orthorhombic MnCe2N3 [Immm] by r2SCAN+rVV10 => volume 14 Å³ per atom [expt.: volume 13.41 Å³/atom (diffraction)]
(2 1 0)-oriented tetragonal V2NbO6 surface [P42/mnm] by r2SCAN meta-GGA => surface energy 1.0 J/m²